First-principles data

AgFeOF<sub>2</sub> (P6<sub>3</sub>/mmc, no. 194) by r2SCAN+U -> theoretical minimum direct band gap 1.94 eV
vanadium technetium fluoride (VTcF<sub>6</sub>) (R-3, no. 148) by HSE06 -> theoretical minimum direct band gap 1.77 eV, density 3.68 g/cm^3
YBiTeSe<sub>2</sub> (R3m, no. 160) by HSE06 -> theoretical minimum direct band gap 1.44 eV
manganese vanadium oxide (MnV<sub>2</sub>O<sub>6</sub>) (I-42d, no. 122) by r2SCAN+U -> theoretical minimum direct band gap 2.21 eV [experiment: MnV2O6 (C2/m): smallest direct gap = 1.44 eV (powder, diffuse reflectance)]
ilmenite-type LiAsO<sub>3</sub> by HSE06 -> theoretical minimum direct band gap 6.22 eV, density 4.53 g/cm^3, E<sub>compound</sub> − E<sub>competing</sub> phases -23 meV/atom [experiment: LiAsO3 (C2/c): density = 3.66 g/cm³ (single crystal, pycnometry)]
TlAlTe2 (I4/mcm) by HSEsol -> theoretical minimum direct band gap 0.86 eV, density 6.72 g/cm^3, E<sub>compound</sub> − E<sub>competing</sub> phases -99 meV/atom
barium lutetium oxide (Ba<sub>3</sub>Lu<sub>2</sub>O<sub>6</sub>) (Pmmn, no. 59) by r2SCAN -> theoretical minimum direct band gap 2.87 eV
TaI<sub>3</sub>Cl<sub>2</sub> (P-1, no. 2) by HSE06 -> theoretical minimum direct band gap 2.06 eV
PbICl (Amm2, no. 38) by HSE06 -> theoretical minimum direct band gap 3.15 eV
thallium iron bromide (TlFeBr<sub>3</sub>) (Pnma, no. 62) by r2SCAN+U -> theoretical minimum direct band gap 3.07 eV
Pb(OH)2 (Fdd2) by HSE06 -> theoretical minimum direct band gap 4.70 eV
rubidium vanadium chloride (Rb<sub>3</sub>VCl<sub>5</sub>) (Cmcm, no. 63) by r2SCAN+rVV10 -> theoretical minimum direct band gap 2.65 eV